Computed values

crystal  symmetry  case  experiment  method  remark  result
PtNi  Pm-3m  -  Pt0.5Ni0.5 (alloy, disordered fcc, Fm-3m): band gap = 0 eV (a metal, no gap)  DFT-LDA  -  calculated band gap 0.00 eV
CaCs2Te2  Ibam  -  -  DFT (PBEsol)  -  volume 48.2 Å³/atom
In3MgO  Pm-3m  at the lattice parameters of MgY3O  -  r2SCAN meta-GGA  without LO-TO splitting  top optical phonon 126 cm-1
AlIrZrMg  F-43m  -  -  TM  -  calculated smallest direct gap 1.502 eV
Hf2Ga  I4/mmm  -  Hf2Ga (C16 (Al2Cu type), I4/mcm): band gap = 0 eV (a metal, no gap)  rSCAN  -  calculated band gap 0.00 eV
AgAlSe2  P-4m2  -  AgAlSe2 (I-42d): band gap = 2.55 eV  evGW0@PBEsol  -  calculated band gap 1.75 eV
Ga5N2P2As  R3m  at the lattice parameters of Al5N2P2As  -  DFT-LDA  -  density of states within about 0.2 eV of the Fermi level 0.056 states/eV per atom
CdSiP2  I-42d  +0.5% uniaxial strain along [100]  unstrained CdSiP2 (I-42d): smallest direct gap = 2.71 eV (300 K, reflectance spectra)  DD-PBE0  -  calculated smallest direct gap 1.885 eV
BiSb3STe5  Pm  -  -  r2SCAN+D3(BJ)  -  hole mass (harmonic mean over directions) 0.130 m_e
NbSiC2  P6_3mc  -  -  SevenNet-l3i5 (machine-learned potential)  -  shear modulus (Hill average) 59.42 GPa; Young's modulus (Hill average) 160.5 GPa; elastic constant C11 292.0 GPa; elastic constant C12 117.6 GPa; elastic constant C13 122.2 GPa; elastic constant C33 301.6 GPa
NaBaBi  F-43m  -  -  vdW-DF-C09  -  bulk modulus 23 GPa
Mn3Pt  Pm-3m  -  Mn3Pt (cubic L1_2, Pm-3m): band gap = 0 eV (metallic, no gap)  HSE06 hybrid DFT  -  calculated band gap 0.00 eV